r2SCAN meta-GGA run on Fe5BGe2 in I4/mcm finished: volumetric mass density = 7.960 g cm⁻³, average nearest-neighbor distance = 2.255 angstrom, a = 8.990 angstrom, c lattice constant = 4.494 angstrom, average distance from the Ge site to its 10 nearest neighbors = 2.524 angstrom
r2SCAN+D3(BJ) run on SnMo3S2Se6 in P-6m2 finished: volumetric mass density = 6.252 g cm⁻³, average nearest-neighbor distance = 2.546 angstrom, a = 3.340 angstrom, c lattice constant = 25.97 angstrom, average distance from the Sn site to its 6 nearest neighbors = 2.705 angstrom
r2SCAN meta-GGA run on SnMgCSe in Aem2 finished: volumetric mass density = 4.647 g cm⁻³, average nearest-neighbor distance = 2.255 angstrom, a = 7.635 angstrom, cell parameter along the b axis = 7.569 angstrom, c lattice constant = 11.58 angstrom
r2SCAN meta-GGA run on Ag3AuCa in I4mm finished: volumetric mass density = 8.669 g cm⁻³, average nearest-neighbor distance = 2.806 angstrom, a = 4.038 angstrom, mean distance between the Ag site and its first-shell neighbors = 2.817 angstrom
GGA-PBEsol run on Zn2CuV in P4/mmm (remark: not the ground state) finished: volumetric mass density = 7.820 g cm⁻³, average nearest-neighbor distance = 2.635 angstrom, a = 3.750 angstrom, c lattice constant = 3.704 angstrom, average distance from the Zn site to its 12 nearest neighbors = 2.641 angstrom
r2SCAN meta-GGA run on Rh4MnZr5 in P4/mmm finished: volumetric mass density = 8.848 g cm⁻³, average nearest-neighbor distance = 2.804 angstrom, a = 3.252 angstrom, c lattice constant = 16.37 angstrom, average distance from the Zr site to its 14 nearest neighbors = 3.010 angstrom
GGA-PBEsol run on MoSrBa2O6 in Fm-3m finished: volumetric mass density = 5.885 g cm⁻³, average nearest-neighbor distance = 2.183 angstrom, a = 8.552 angstrom, average distance from the Sr site to its 6 nearest neighbors = 2.362 angstrom
r2SCAN meta-GGA run on molybdenum triselenide (MoSe3) in Imma finished: volumetric mass density = 6.023 g cm⁻³, average nearest-neighbor distance = 2.491 angstrom, a = 7.077 angstrom, cell parameter along the b axis = 8.649 angstrom, c lattice constant = 5.998 angstrom, mean distance between the Se site and its first-shell neighbors = 2.492 angstrom
r2SCAN meta-GGA run on Mn4TaTi3 in C2/m finished: volumetric mass density = 8.502 g cm⁻³, average nearest-neighbor distance = 2.566 angstrom, a = 8.461 angstrom, cell parameter along the b axis = 5.970 angstrom, c lattice constant = 9.422 angstrom, conventional unit cell angle β = 116.7 °
r2SCAN meta-GGA run on La2Pt4InPb3 in P-4m2 finished: volumetric mass density = 12.36 g cm⁻³, average nearest-neighbor distance = 2.848 angstrom, a = 4.732 angstrom, c lattice constant = 10.77 angstrom, mean distance between the Pb site and its first-shell neighbors = 2.722 angstrom
r2SCAN meta-GGA run on PdSr3La in I4mm finished: volumetric mass density = 3.800 g cm⁻³, average nearest-neighbor distance = 2.916 angstrom, a = 6.114 angstrom, c lattice constant = 11.88 angstrom, mean distance between the La site and its first-shell neighbors = 2.688 angstrom
r2SCAN meta-GGA run on pyrite-type iridium diselenide finished: volumetric mass density = 10.49 g cm⁻³, average nearest-neighbor distance = 2.499 angstrom, a = 6.051 angstrom, average distance from the Se site to its 3 nearest neighbors = 2.499 angstrom
GGA-PBEsol run on MoBa3S6 in C2/m finished: volumetric mass density = 4.335 g cm⁻³, average nearest-neighbor distance = 2.574 angstrom, a = 11.86 angstrom, cell parameter along the b axis = 6.898 angstrom, c lattice constant = 7.602 angstrom, conventional unit cell angle β = 120.4 °
r2SCAN meta-GGA run on AuLi4 in I4/m finished: volumetric mass density = 4.666 g cm⁻³, average nearest-neighbor distance = 2.720 angstrom, a = 6.233 angstrom, c lattice constant = 4.117 angstrom, average distance from the Li site to its 12 nearest neighbors = 2.840 angstrom
r2SCAN meta-GGA run on ZnAsP in P3m1 finished: volumetric mass density = 5.451 g cm⁻³, average nearest-neighbor distance = 2.521 angstrom, a = 3.537 angstrom, c lattice constant = 4.815 angstrom, average distance from the As site to its 6 nearest neighbors = 2.615 angstrom
HSE06+D3 run on C2H6Mg in P21/c finished: volumetric mass density = 1.212 g cm⁻³, average nearest-neighbor distance = 1.215 angstrom, a = 6.805 angstrom, cell parameter along the b axis = 7.447 angstrom, c lattice constant = 6.524 angstrom, conventional unit cell angle β = 115.6 °
r2SCAN meta-GGA run on CdHf3C in Cmcm finished: volumetric mass density = 12.10 g cm⁻³, average nearest-neighbor distance = 2.416 angstrom, a = 3.337 angstrom, cell parameter along the b axis = 11.87 angstrom, c lattice constant = 9.149 angstrom, average distance from the Cd site to its 8 nearest neighbors = 2.997 angstrom
r2SCAN meta-GGA run on Cd2Ni3Cu3 in Pmmm finished: volumetric mass density = 9.499 g cm⁻³, average nearest-neighbor distance = 2.609 angstrom, a = 3.626 angstrom, cell parameter along the b axis = 3.752 angstrom, c lattice constant = 7.601 angstrom, average distance from the Cu site to its 12 nearest neighbors = 2.638 angstrom
r2SCAN meta-GGA run on Ga3Zr in I4/mmm finished: volumetric mass density = 7.259 g cm⁻³, average nearest-neighbor distance = 2.745 angstrom, a = 3.882 angstrom, c lattice constant = 9.119 angstrom, average distance from the Ga site to its 12 nearest neighbors = 2.911 angstrom; vs experimental value: a = 3.971, c = 8.729 Å (diffraction)
GGA-PBEsol run on hcp lanthanum finished: volumetric mass density = 6.703 g cm⁻³, average nearest-neighbor distance = 3.645 angstrom, a = 3.657 angstrom, c lattice constant = 5.942 angstrom, average distance from the La site to its 12 nearest neighbors = 3.651 angstrom; vs experimental value: La (double hcp, P63/mmc): density = 6.2 g/cm³ (298 K)
GGA-PBEsol run on MoCe2O6 in I-42m finished: volumetric mass density = 5.756 g cm⁻³, average nearest-neighbor distance = 2.030 angstrom, a = 4.137 angstrom, c lattice constant = 15.92 angstrom, average distance from the Ce site to its 6 nearest neighbors = 2.341 angstrom
r2SCAN meta-GGA run on Ta2Mn3Co in R-3m finished: volumetric mass density = 12.74 g cm⁻³, average nearest-neighbor distance = 2.490 angstrom, a = 4.672 angstrom, c lattice constant = 12.11 angstrom, average distance from the Ta site to its 16 nearest neighbors = 2.824 angstrom
HSE06 hybrid DFT run on Pb2SnO4 in I4/mmm finished: volumetric mass density = 9.363 g cm⁻³, a = 4.076 angstrom, average distance from the Pb site to its 9 nearest neighbors = 2.791 angstrom
rev-vdW-DF2 run on Mn2CAs2O2 in C2/m finished: volumetric mass density = 4.442 g cm⁻³, average nearest-neighbor distance = 1.870 angstrom, a = 5.830 angstrom, cell parameter along the b axis = 3.474 angstrom, c lattice constant = 11.21 angstrom, conventional unit cell angle β = 90.54 °